{"compound": "trigonal MgZrCl6", "space_group": "#163", "method": "r²SCAN+rVV10", "volume per atom [Å³/atom]": 25.4}
{"compound": "monoclinic Mg2Cd2Te3Se", "space_group": "#5", "method": "r²SCAN+rVV10", "volume per atom [Å³/atom]": 32.3}
{"compound": "triclinic Ag8Cd3Zn12Ga8SnS32", "space_group": "#1", "method": "HSEsol", "volume per atom [Å³/atom]": 20.9}
{"compound": "triclinic GaSiO3", "space_group": "#1", "method": "r²SCAN", "volume per atom [Å³/atom]": 14.9}
{"compound": "orthorhombic TiVP", "space_group": "#62", "method": "r²SCAN", "volume per atom [Å³/atom]": 13.4}
{"compound": "monoclinic CsPI3", "space_group": "#14", "method": "r²SCAN+rVV10", "volume per atom [Å³/atom]": 42.1}
{"compound": "hexagonal hafnium nitride", "space_group": "#194", "method": "r²SCAN", "volume per atom [Å³/atom]": 11.6, "experiment": "HfN (Fm-3m): volume 11.53 Å³/atom (diffraction)"}
{"compound": "rhombohedral Mg2MnWO6", "space_group": "#146", "method": "HSE06", "volume per atom [Å³/atom]": 10.9}
{"compound": "orthorhombic terbium manganite", "method": "r²SCAN+U", "volume per atom [Å³/atom]": 11.4, "experiment": "volume 11.43 Å³/atom (diffraction)"}
{"compound": "ScWOs", "space_group": "Cmcm", "method": "r²SCAN+rVV10", "volume per atom [Å³/atom]": 17.2}
{"compound": "tetragonal barium chloroiodide", "space_group": "#129", "method": "r²SCAN+rVV10", "volume per atom [Å³/atom]": 35.1}
{"compound": "C4O8N8Cl4", "space_group": "P21/c", "method": "r²SCAN+rVV10", "volume per atom [Å³/atom]": 13.8, "experiment": "volume 14.42 Å³/atom (150 K, diffraction)"}
{"compound": "monoclinic La2MgPtO6", "space_group": "#14", "method": "r²SCAN", "volume per atom [Å³/atom]": 12.5}
{"compound": "η-Ti3N2", "method": "r²SCAN", "volume per atom [Å³/atom]": 11.1}
{"compound": "rhombohedral NiSn(BO3)2", "space_group": "#148", "method": "r²SCAN", "volume per atom [Å³/atom]": 9.4}
{"compound": "tetragonal TaNbO4", "space_group": "#88", "method": "r²SCAN", "volume per atom [Å³/atom]": 11.8}